Pt6MnCr in #123 ((110)-plane biaxial strain: +2%) was studied in PBEsol+SOC, where its calculated E_g equals 0.00 eV. chalcopyrite AISe (uniaxial strain ∥ [001]: +0.8%) was studied in GW (G₀W₀@HSE06), where its calculated E_g equals 0.99 eV. Experiment gives unstrained AgInSe2 (chalcopyrite, I-42d) a band gap of 1.24 eV (direct). Within HSE06, In2Gd in #191 is found to have a calculated E_g of 0.00 eV. Within HISS, SiSe2 in C2221 is found to have a calculated E_g of 3.01 eV. When SiSe2 (phase not stated) is measured, the band gap is 2.4 eV. Within r²SCAN, HgMgSe2 in Cmc21 is found to have a calculated E_g of 1.29 eV. Within HSE12, Pt3ReDy2Si4 in #115 is found to have a calculated E_g of 0.00 eV. Within GAM, MnBa2P2O8 in #12 is found to have a calculated E_g of 0.98 eV. W2Ni2Si3Ge in #99 ([100], [001] shear strain component = +1.5%) was studied in r²SCAN+SOC, where its calculated E_g equals 0.00 eV. SnSi3O8 in #65 was studied in QSGW, where its calculated E_g equals 7.10 eV. Ta6IrRh in Pm-3 (on the lattice of Mo6IrRh) was studied in r²SCAN+SOC, where its calculated E_g equals 0.00 eV. Mg2BeSeTe2 in #44 was studied in HSE06, where its calculated E_g equals 2.51 eV. ZrSnO3 in #38 was studied in r²SCAN, where its calculated E_g equals 2.38 eV. Within HSE06, Pb2GeMgTe4 in Cmmm is found to have a calculated E_g of 0.25 eV. CdMg3S4 in #215 was studied in HSE06, where its calculated E_g equals 3.80 eV. Within OFR2, double perovskite NbLa2LiO6 is found to have a calculated E_g of 3.55 eV. ilmenite zinc tin trioxide (uniaxial strain ∥ [0001]: -2%) was studied in r²SCAN0, where its calculated E_g equals 4.52 eV. When unstrained ZnSnO3 (R-3) is measured, the optical gap is 3.7 eV (at an unstated temperature, by optical absorption).